Simulation summary

Compound & Symmetry & System & Theory & Remark & Result & measured \\
\hline
MgSn₂Cl₆ & C2/m & - & r2SCAN+rVV10 & - & electron effective mass 0.62 m_e & - \\
Cs₂NiTeO₆ & P3̄m1 & - & DFT-PBEsol & - & Hill shear modulus 16.86 GPa; E_Hill 43.71 GPa; elastic stiffness c11 43.73 GPa; elastic stiffness c12 19.63 GPa; elastic stiffness c13 7.75 GPa & - \\
ZrSeTe & P6₃mc & - & HSE06+D3(BJ) & doubtful: it includes the strain energy of another functional's geometry & E_f -1.3 eV per atom & - \\
Ni₃Sb & P6₃/mmc & - & HSEsol & - & mean atomic volume 12 Å³ per atom & Ni3Sb (Pmmn): volume = 13.02 Å³/atom (diffraction) \\
SrPbBi₂ & P4/mmm & - & r2SCAN+SOC & - & E_f -0.5 eV per atom & - \\
TaMo₄Ni & P3m1 & - & DFT-r2SCAN & - & density of states N(E) averaged over approximately E_F ± 0.2 eV 1.022 states/eV per atom & - \\
Tl₂AsBi & I4̄2d & on the lattice of In2AsBi & r2SCAN+rVV10 & - & density of states N(E) averaged over approximately E_F ± 0.2 eV 0.104 states/eV per atom & - \\
Sn₇S₂Se₂Te₃ & C2/m & +3% uniaxial strain along [100] & DFT-r2SCAN & - & mean atomic volume 29 Å³ per atom & - \\
LiHTe & Pmc2₁ & +2.25% biaxial strain in the (100) plane & HSE06@PBE & - & theoretical energy band gap 2.8 eV & - \\
SnCd₅S₂Se₄ & C2/m & - & DFT-r2SCAN & - & theoretical energy band gap 0.0 eV & - \\
VMnFeMg & P4/nmm & - & DFT (LDA) & doubtful & net spin moment 0.7 μ_B/atom & - \\
YIrAl₆ & P4/mmm & - & DFT-r2SCAN & without LO-TO splitting & ω_max(Γ) 437 1/cm & - \\